Calculated properties

Compound  Symmetry  System  Method  Result  measured
lanthanum disilicide (LaSi2)  P6/mmm, hexagonal  -  GGA-PBEsol  incompressibility 86 GPa  -
yttrium monoxide (YO)  P4/nmm, tetragonal  -  r²SCAN  magnetic moment per atom 0.00 μB/atom  -
HfPdGe  F-43m  temperature: 300  r²SCAN  LTC in the direction of easiest heat flow at room temperature from the phonon Boltzmann equation at the r2SCAN level 18.76 W m⁻¹ K⁻¹; mean κ_lat at room temperature with no phonon–isotope scattering (r2SCAN phonon BTE) 19.20 W m⁻¹ K⁻¹; 4ph scattering rate Γ_4ph normalised by the total rate for heat-carrying modes at room temperature (BTE with r2SCAN force constants) 3.0 %; phonon MFP at 50% of cumulative κL at room temperature from the Boltzmann transport equation with r2SCAN 143.2 nm; r2SCAN-BTE κl ∥ a at room temperature 18.76 W m⁻¹ K⁻¹; lattice thermal cond. κ_latt ∥ b (T = 300 K, r2SCAN, Boltzmann eq.) 18.76 W m⁻¹ K⁻¹  -
Na4Li2GeSbS2  I4/mmm, tetragonal  wavelength: 633, thickness: 10  r²SCAN  lowest plasma energy ħω_p over all polarisations 0.18 eV; intermediate-to-maximum principal plasma frequency ratio 1; optical transmission window width above the lowest-energy plasmon 0.06 eV; R at 633 nm 58 %; LSPR quality factor −ε′/ε″ (λ = 633 nm) 1.25; L* 79  -
LiCu5Ta2Se8  P-42m, tetragonal  temperature: 300  Boltzmann equation in PET-MAD, on a structure that the potential relaxed and DFT didn't  fractional contribution of the wave-like channel to κph at room temperature from the BTE using a machine-learning potential (MLP) 2.02 %; MLIP-BTE ratio of four-phonon to total scattering for heat-conducting modes at room temperature 17.3 %; Λ50 at room temperature (phonon BTE, MLIP) 96.3 nm; BTE-calculated a-axis lattice thermal conductivity κL at room temperature using a machine learning potential (MLP) 4.90 W m⁻¹ K⁻¹; κph,b (300 K, MLIP + BTE) 4.90 W m⁻¹ K⁻¹; c-axis lattice thermal conductivity at room temperature from the Boltzmann transport equation with a machine-learned potential 1.52 W m⁻¹ K⁻¹  -
beta-aluminium fluoride  -  -  Boltzmann equation in r2SCAN  off-diagonal fraction κOD/κL at room temperature (BTE, r2SCAN) 8.51 %; max-to-min anisotropy ratio of the phonon thermal conductivity at room temperature from r²SCAN BTE calculations 1.54; lattice thermal conductivity along the least conductive direction at room temperature (BTE, r2SCAN) 8.71 W m⁻¹ K⁻¹; mean relative phonon linewidth at room temperature (r2SCAN) 1.2 %; isotropic average of the lattice thermal conductivity at room temperature at the r2SCAN level 10.73 W m⁻¹ K⁻¹  AlF3 (phase not stated): thermal conductivity 0.31 W/(m K) (cross-plane, 0.194-0.544 um film on sapphire)
ordered Na2Ga0.5Al0.5TaO5  Pmc2_1, orthorhombic  (010) surface  r²SCAN  VBM depth below vacuum 6.00 eV  -
TcRu  Pmma  -  r²SCAN  ΔEf -0.08 eV atom⁻¹  -
SrPb3Cu8O8  P-1  -  r2SCAN+U  density ρ 7.35 g/cm^3; E_compound − E_competing phases 12 meV/atom  -
Zr6Ti2Re  C2/m, monoclinic  (110) surface  r²SCAN  surface formation energy 1.87 J/m^2  -
MgNiMnF6  P2_1/c, monoclinic  -  r2SCAN+U  magnetic moment per atom 0.00 μB/atom  -
Li3SnTe  P4/nmm, tetragonal  wavelength: 555, thickness: 200  PBEsol, for the best-conducting or the mean polarisation  threshold energy for interband transitions to give ε″ = 1 (most conductive or averaged polarisation) 0.64 eV  -
CsAcS2  R-3m, rhombohedral  -  r2SCAN+rVV10  density ρ 5.09 g/cm^3; E_compound − E_competing phases -114 meV/atom; cohesion energy 4.88 eV atom⁻¹  -
ZrSn2O6  P4_2/mnm, tetragonal  temperature: 300, mass of: Zr, mass: 27.0  Boltzmann equation in PET-MAD, on a structure that the potential relaxed and DFT didn't, with Zr's mass set to 27  coherence fraction κC/κL at room temperature (MLIP, BTE, one element's mass changed) 2.00 %; proportion of heat-carrying phonon scattering due to 4-phonon interactions at room temperature (Peierls-Boltzmann equation, machine-learning force field, one element assigned a different mass) 4.0 %; κ-weighted median phonon MFP at room temperature with mass substitution on one element (Boltzmann transport, ML force field) 74.4 nm; phonon BTE thermal conductivity in the a direction at room temperature from an ML potential with a modified mass for one atomic species 23.50 W m⁻¹ K⁻¹; κL along b at room temperature (BTE, MLIP, one element's mass modified) 23.50 W m⁻¹ K⁻¹; c-axis lattice thermal conductivity κl at room temperature from Boltzmann transport with a machine-learning force field (MLFF) and a modified mass for one atomic species 24.24 W m⁻¹ K⁻¹  -
ordered WSe1.25S0.75  R3m, rhombohedral  -  r2SCAN+rVV10  modulus of rigidity (G) 38 GPa; E-modulus 93 GPa  -
ordered In0.25Ga0.75N  P-4m2, tetragonal  temperature: 300  Boltzmann equation in r2SCAN  isotropic average of the lattice thermal conductivity at room temperature at the r2SCAN level 92.2 W m⁻¹ K⁻¹; lattice thermal conductivity along the least conductive direction at room temperature (BTE, r2SCAN) 65.08 W m⁻¹ K⁻¹; max-to-min anisotropy ratio of the phonon thermal conductivity at room temperature from r²SCAN BTE calculations 1.63; ⟨Γ/ω⟩ (phonon BTE, r2SCAN, 300 K) 0.20 %; off-diagonal fraction κOD/κL at room temperature (BTE, r2SCAN) 0.00 %  In0.25Ga0.75N (alloy, P63mc): thermal conductivity 2.8 W/(m K) (film, 608 nm, 295 K, time-domain thermoreflectance)